Computed values

## Pb2BiNbO6 [Amm2], -2% biaxial strain in the (010) plane
DFT-r2SCAN results
cell parameter a: 7.876 Å
b-axis lattice constant: 6.523 Å
unit-cell parameter c: 6.475 Å
ρ: 8.110 g/cm^3
mean nearest-neighbour (NN) spacing: 2.069 Å
shortest bond length from Nb to its first coordination sphere: 1.824 Å

## VPbS$_{2}$ [P6$_{3}$/mmc, No. 194], -1% isotropic strain within the (11$\bar{2}$0) plane
DFT-r2SCAN results
cell parameter a: 3.256 Å
unit-cell parameter c: 17.19 Å
ρ: 6.732 g/cm^3
mean nearest-neighbour (NN) spacing: 2.484 Å
shortest bond length from Pb to its first coordination sphere: 2.884 Å
maximum first-shell Pb–neighbour separation r$_{max}$: 3.292 Å

## alpha-Si$_{3}$N$_{4}$, -1.2% isotropic strain within the (0001) plane
DFT-PBEsol results
cell parameter a: 7.678 Å
unit-cell parameter c: 5.674 Å
ρ: 3.216 g/cm^3
mean nearest-neighbour (NN) spacing: 1.724 Å
shortest bond length from Si to its first coordination sphere: 1.719 Å
maximum first-shell Si–neighbour separation r$_{max}$: 1.747 Å
observed: unstrained Si3N4 (α, P31c): a = 7.759, c = 5.613 Å, density 3.186 g/cm³ (single crystal, X-ray density, X-ray diffraction)

## Y2Sc3AlN6 [P3m1], +0.5% biaxial strain in the (0001) plane
DFT (LDA) results
cell parameter a: 3.211 Å
unit-cell parameter c: 15.53 Å
ρ: 5.076 g/cm^3
mean nearest-neighbour (NN) spacing: 2.244 Å
shortest bond length from N to its first coordination sphere: 2.150 Å
maximum first-shell N–neighbour separation r$_{max}$: 2.351 Å

## TlGaSSe [P3m1, No. 156], +2.25% isotropic strain within the (0001) plane
PBE+D3(BJ) results
cell parameter a: 3.953 Å
unit-cell parameter c: 15.84 Å
ρ: 5.970 g/cm^3
mean nearest-neighbour (NN) spacing: 2.562 Å
shortest bond length from S to its first coordination sphere: 2.459 Å
maximum first-shell S–neighbour separation r$_{max}$: 2.604 Å

## La$_{3}$Ni$_{2}$B$_{2}$N$_{3}$ [I4/mmm, No. 139], -1.2% isotropic strain within the (001) plane
DFT-r2SCAN results
cell parameter a: 3.712 Å
unit-cell parameter c: 20.11 Å
ρ: 7.164 g/cm^3
mean nearest-neighbour (NN) spacing: 2.046 Å
shortest bond length from La to its first coordination sphere: 2.559 Å
maximum first-shell La–neighbour separation r$_{max}$: 2.626 Å
observed: unstrained La3Ni2B2N3 (tetragonal, I4/mmm): a = 3.729 Å, density 6.942 g/cm³ (calculated from X-ray cell)

## Zn$_{2}$Sc$_{2}$O$_{5}$ [P6$_{3}$/mmc, No. 194], -0.75% isotropic strain within the (11$\bar{2}$0) plane
DFT-PBE results
cell parameter a: 3.357 Å
unit-cell parameter c: 22.95 Å
ρ: 4.425 g/cm^3
mean nearest-neighbour (NN) spacing: 2.006 Å
shortest bond length from Zn to its first coordination sphere: 1.979 Å
maximum first-shell Zn–neighbour separation r$_{max}$: 2.046 Å

## HfTiMo$_{2}$Si$_{8}$ [Pm, No. 6], -1.6% isotropic strain within the (100) plane
DFT-r2SCAN results
cell parameter a: 7.176 Å
b-axis lattice constant: 3.472 Å
unit-cell parameter c: 7.165 Å
ρ: 6.132 g/cm^3
mean nearest-neighbour (NN) spacing: 2.481 Å
shortest bond length from Ti to its first coordination sphere: 2.543 Å

## Ti$_{8}$Al$_{4}$CN$_{3}$ [P$\bar{3}$m1, No. 164], +1% isotropic strain within the (0001) plane
DFT-r2SCAN results
cell parameter a: 3.031 Å
unit-cell parameter c: 27.10 Å
ρ: 4.197 g/cm^3
mean nearest-neighbour (NN) spacing: 2.278 Å
shortest bond length from C to its first coordination sphere: 2.099 Å
maximum first-shell C–neighbour separation r$_{max}$: 2.099 Å

## ScInAl$_{2}$N$_{4}$ [P3m1, No. 156], under 3 GPa pressure
DFT-PBEsol results
cell parameter a: 3.288 Å
unit-cell parameter c: 10.57 Å
ρ: 4.525 g/cm^3
mean nearest-neighbour (NN) spacing: 1.954 Å
shortest bond length from In to its first coordination sphere: 2.083 Å
maximum first-shell In–neighbour separation r$_{max}$: 2.188 Å

## NbP [I41md]
DFT-r2SCAN results
cell parameter a: 3.336 Å
unit-cell parameter c: 11.46 Å
ρ: 6.452 g/cm^3
mean nearest-neighbour (NN) spacing: 2.539 Å
observed: a = 3.34, c = 11.408 Å (β), density 6.5 g/cm³ (tetragonal, 298 K)

## BPS4 [I222], +3.6% biaxial strain in the (001) plane
r²SCAN+D3(BJ) results
cell parameter a: 5.421 Å
b-axis lattice constant: 5.801 Å
unit-cell parameter c: 8.495 Å
ρ: 2.114 g/cm^3
mean nearest-neighbour (NN) spacing: 1.967 Å
shortest bond length from P to its first coordination sphere: 2.057 Å
observed: BPS4 (I222): a = 5.25, b = 5.6, c = 9.04 Å (diffraction, on the paper's own axes); unstrained BPS4 (α, orthorhombic, I222): density 2.12 g/cm³ (calculated from measured lattice parameters, X-ray)

## Hf$_{2}$ZrTiO$_{8}$ [Cmm2, No. 35], -3% [100] uniaxial strain
DFT-PBE results
cell parameter a: 6.595 Å
b-axis lattice constant: 6.806 Å
unit-cell parameter c: 6.432 Å
ρ: 7.178 g/cm^3
mean nearest-neighbour (NN) spacing: 2.011 Å
shortest bond length from Hf to its first coordination sphere: 2.023 Å

## Li4GaBSb2 [R-3m]
DFT-PBE results
cell parameter a: 4.615 Å
unit-cell parameter c: 44.97 Å
ρ: 4.226 g/cm^3
mean nearest-neighbour (NN) spacing: 2.707 Å
shortest bond length from Sb to its first coordination sphere: 2.672 Å
maximum first-shell Sb–neighbour separation r$_{max}$: 3.306 Å

## KNaPb$_{7}$ [P3m1, No. 156]
DFT-PBE results
cell parameter a: 6.855 Å
unit-cell parameter c: 7.937 Å
ρ: 7.777 g/cm^3
mean nearest-neighbour (NN) spacing: 3.414 Å

## GaAl$_{2}$PAs$_{2}$ [P3m1, No. 156]
DFT-PBEsol results
cell parameter a: 3.960 Å
unit-cell parameter c: 9.709 Å
ρ: 3.835 g/cm^3
mean nearest-neighbour (NN) spacing: 2.407 Å

## TaNb3Se6 [Pm], +1% biaxial strain in the (001) plane
DFT-PBEsol results
cell parameter a: 6.572 Å
b-axis lattice constant: 3.406 Å
unit-cell parameter c: 9.068 Å
ρ: 7.867 g/cm^3
mean nearest-neighbour (NN) spacing: 2.566 Å
shortest bond length from Nb to its first coordination sphere: 2.511 Å

## NbSnS$_{4}$ [P2/m, No. 10], -0.75% [010] uniaxial strain
PBE+D3(BJ) results
cell parameter a: 5.594 Å
b-axis lattice constant: 3.471 Å
unit-cell parameter c: 6.456 Å
ρ: 4.502 g/cm^3
mean nearest-neighbour (NN) spacing: 2.491 Å
shortest bond length from S to its first coordination sphere: 2.470 Å

## Cd$_{5}$S$_{2}$Se$_{2}$Te [I$\bar{4}$m2, No. 119], under 0.5 GPa pressure
DFT-PBEsol results
cell parameter a: 4.290 Å
unit-cell parameter c: 30.10 Å
ρ: 5.466 g/cm^3
mean nearest-neighbour (NN) spacing: 2.592 Å
shortest bond length from S to its first coordination sphere: 2.544 Å
maximum first-shell S–neighbour separation r$_{max}$: 2.548 Å

## cubic perovskite SrRuO$_{3}$
DFT-PBE results
remark: not the ground state
cell parameter a: 3.967 Å
ρ: 6.296 g/cm^3
mean nearest-neighbour (NN) spacing: 2.148 Å
observed: SrRuO3 (orthorhombic perovskite, Pnma): density 6518 kg/m³

## Ti2P2As3I3 [Cm], -1.5% uniaxial strain along [010]
PBE+D3(BJ) results
cell parameter a: 6.908 Å
b-axis lattice constant: 10.94 Å
unit-cell parameter c: 6.753 Å
ρ: 5.242 g/cm^3
mean nearest-neighbour (NN) spacing: 2.442 Å
shortest bond length from As to its first coordination sphere: 2.247 Å

## V2InC [P63/mmc], -3% biaxial strain in the (0001) plane
DFT-r2SCAN results
cell parameter a: 2.918 Å
unit-cell parameter c: 13.82 Å
ρ: 7.452 g/cm^3
mean nearest-neighbour (NN) spacing: 2.231 Å
shortest bond length from In to its first coordination sphere: 2.902 Å
maximum first-shell In–neighbour separation r$_{max}$: 2.918 Å

## ordered PbS$_{0.5}$Se$_{0.5}$ [P4/mmm, No. 123], -2.4% isotropic strain within the (110) plane
DFT (LDA) results
cell parameter a: 4.162 Å
unit-cell parameter c: 5.797 Å
ρ: 8.693 g/cm^3
mean nearest-neighbour (NN) spacing: 2.898 Å
shortest bond length from Se to its first coordination sphere: 2.898 Å
maximum first-shell Se–neighbour separation r$_{max}$: 2.984 Å

## tetragonal PbTiO$_{3}$ [P4mm, No. 99], -1.2% isotropic strain within the (001) plane
DFT-PBEsol results
cell parameter a: 3.828 Å
unit-cell parameter c: 4.373 Å
ρ: 7.851 g/cm^3
mean nearest-neighbour (NN) spacing: 1.986 Å
shortest bond length from Pb to its first coordination sphere: 2.487 Å
maximum first-shell Pb–neighbour separation r$_{max}$: 2.773 Å
observed: unstrained PbTiO3 (P4mm): density 7.9 g/cm³ (single crystal); unstrained PbTiO3 (tetragonal perovskite (E2_1), P4mm): a = 3.9, c = 4.14 Å